compound  space group  system  theory  remark  result  experiment
scheelite-type lutetium orthovanadate  -  (101) face, 13.5 Å film  HSE12s  -  theoretical smallest valence-to-conduction band gap at the same k-point 4.849 eV  bulk LuVO4 (I41/amd): band gap = 3.79 eV (normal-incidence reflectance maximum)
tin disulfide  R-3m, no. 166  Ca substituting for Sn (site 2 of 2), 1 in 12  MACE-MPA-0+D3(BJ) (machine-learned potential)  -  ΔE_sub -0.85 eV  -
Al2GaRu3  Cmmm, no. 65  neutral Ga vacancy, 24-atom cell  vdW-DF-C09  -  N(E) within ~0.4 eV of EF 0.937 states/eV per atom  -
BaO4SnSr  Cmc2_1, no. 36  -  MGGAC  -  mh* (harmonic average over directions) 2.172 m_0  -
Ba4Pd2Pt  I-42d, no. 122  neutral Pd vacancy, 28-atom cell, from the pure elements  DFT (PBEsol)  -  E_form 0.67 eV  -
Sc2GaAl2N5  R-3m  -  hybrid DFT (HSE06)  -  theoretical largest energy gap near the Fermi level 2.389 eV; theoretical HOMO-LUMO gap 2.389 eV  -
CaS5Sn2  Pmmn, no. 59  two-dimensional crystal, 3 layers  optB88-vdW  -  mh* (harmonic average over directions) 0.727 m_0  -
Cr2Pd5Pt  I4/mmm, no. 139  -  MACE-MPA-0 (machine-learned potential)  not the ground state  vt (polycrystal) 2.636 km/s; Debye temperature derived from elastic moduli 354.7 K  -